Computed values

HfZr3Mo2Si4 (Amm2), -2% biaxial strain in the (001) plane; DFT (PBEsol); average volume per atom 16.2 A^3/atom
Ni$_{3}$PtSi$_{4}$ (Cmc2$_{1}$, #36); GFN1-xTB (tight binding) (remark: doubtful: it relaxed to a cell whose proportions differ from the given one's by over 8%); average volume per atom 14.6 A^3/atom
C2H7N3O2 (P-1), at 2 GPa; PET-OMAD-S+D3(BJ) (machine-learned potential); average volume per atom 7.0 A^3/atom [measured: C2H7N3O2 (P-1) at ambient pressure: volume 7.98 Å³/atom (293 K, diffraction)]
ordered In$_{0.25}$Al$_{0.75}$As (Pc, #7); hybrid DFT (HSE06); average volume per atom 24.1 A^3/atom
In$_{2}$LiSe$_{3}$I (Cm, #8); hybrid DFT (HSE06); average volume per atom 30.8 A^3/atom
ordered Sn$_{0.8}$Ge$_{0.2}$S$_{0.8}$Se$_{0.2}$ (R3m, #160); DFT (r2SCAN); average volume per atom 25.1 A^3/atom
C8H7Cl4N2O2 (P21/m), at 1.5 GPa; rVV10; average volume per atom 11.0 A^3/atom [measured: C8H7Cl4N2O2 (P21/m) at ambient pressure: volume 11.99 Å³/atom (100 K, diffraction)]
AuAgMo$_{16}$ (C2/m, #12); PET-MAD-S 1.6 (machine-learned potential); average volume per atom 16.1 A^3/atom